Q: What does r2SCAN+D3(BJ) give for monoclinic C8H10O4 (P2_1)?
A: The volume is 8 Å³ per atom.
When C8H10O4 (P21) is measured, the volume is 8.64 Å³/atom (291 K, diffraction).

Task: estimate the r²SCAN result for half-Heusler YNiBi.
Answer: volume 22 Å³ per atom

Task: estimate the r²SCAN result for IrPtRh4Ni2Al8 (Imm2) (-3% uniaxial strain along [001]).
Answer: volume 13 Å³ per atom

Q: What does LDA give for double perovskite Ba2CdWO6?
A: The volume is 14 Å³ per atom.

Q: What does r2SCAN-L give for trigonal Ni2AuIn2 (P3m1)?
A: The volume is 17 Å³ per atom.

Task: estimate the GFN1-xTB (tight binding) result for rhombohedral Bi8Te3 (R-3m).
Answer: volume 32 Å³ per atom

Q: What does PBEsol give for rhombohedral Ge5SSe3Te (R3m) (R3m ordered phase, 21% dissimilar pairs)?
A: The volume is 22 Å³ per atom.

Q: What does HSE06+D3(BJ) give for C2Cl4N3P (Cmcm) (at 2 GPa)?
A: The volume is 17 Å³ per atom.

Q: What does vdW-DF2 give for monoclinic CdClI (C2/m)?
A: The volume is 34 Å³ per atom.

Q: What does PET-OMat-S (machine-learned potential) give for orthorhombic Sc6CoNi (Pmmm)?
A: The volume is 20 Å³ per atom.

Q: What does SCAN+rVV10 give for rhombohedral Ti2PtNiSi2 (R3m) (uniaxial strain ε = +2.4% along [11-20])?
A: The volume is 15 Å³ per atom.

Task: estimate the r²SCAN result for hexagonal vanadium digermanide (VGe2) (P6_222) (+3.6% (11-20) biaxial strain).
Answer: volume 15 Å³ per atom

Q: What does r²SCAN give for Ag2InGaSeTe3 (Cm) (Cm order with 67% unlike pairs)?
A: The volume is 31 Å³ per atom.

Task: estimate the r²SCAN result for monoclinic Al7P6Sb (Cm) (uniaxial strain ε = +0.75% along [010]).
Answer: volume 22 Å³ per atom

Q: What does PET-OMat-S (machine-learned potential) give for cubic Be5Fe (F-43m) (uniaxial strain ε = +1.5% along [001])?
A: The volume is 8 Å³ per atom.

Task: estimate the r²SCAN result for rhombohedral CuMg3O4 (R-3m).
Answer: volume 9 Å³ per atom